Computed values

TiIn2F6 [C2/m], shear strain of +1.5% between the [001] and [010] directions; GGA-PBEsol; strain-induced change in total energy: 0.037 meV per atom; τ: 0.045 GPa
YAlO3 [Pnma]; HISS; average volume per atom: 10.0 Å³ per atom [measured: YAlO3 (P63/mmc): volume 12.34 Å³/atom (diffraction)]
Li4PdYb [F-43m]; HSE06 hybrid DFT; formation energy: -0.12 eV atom⁻¹
ZnBeS2 [P-4m2], uniaxial [001] strain of +1.5%; optB88-vdW; average volume per atom: 17.2 Å³ per atom
Ba4CaBi2O2 [P4/mmm]; HSE06 hybrid DFT; theoretical density: 5.893 g/cc; nearest-neighbor distance averaged over all atoms: 2.768 angstrom; a-axis lattice constant: 5.345 angstrom; c-axis length: 10.25 angstrom; average distance from Ba to its 2 nearest neighbors: 2.725 angstrom; average distance from Ca to its 2 nearest neighbors: 2.221 angstrom
TiC [P-6m2]; GGA-PBEsol; lowest zone-center optical phonon frequency (negative if imaginary): 238.8 1/cm
Ba5Sb2OTe [P4/mmm]; r2SCAN meta-GGA; average volume per atom: 38.8 Å³ per atom
K2RbH2F [I4/mmm], +1.5% isotropic strain within the (001) plane; optB88-vdW; average volume per atom: 22.6 Å³ per atom
ZnIrTa [Imm2]; HSE06 hybrid DFT; density of states N(E) averaged over approximately EF ± 0.2 eV: 0.400 states/eV per atom; average Fermi velocity: 6.277 10⁵ m/s
AlGaAsSb [Pmc21], +1% isotropic strain within the (100) plane; HSE06 hybrid DFT; lowest zone-center optical phonon frequency (negative if imaginary): 55.48 1/cm
CdHg4SeTe4 [R3m]; Stillinger-Weber (force field); compression modulus: 44 GPa
AuRb2As [Cmcm]; GGA-PBEsol; average electron effective mass: 0.32 m0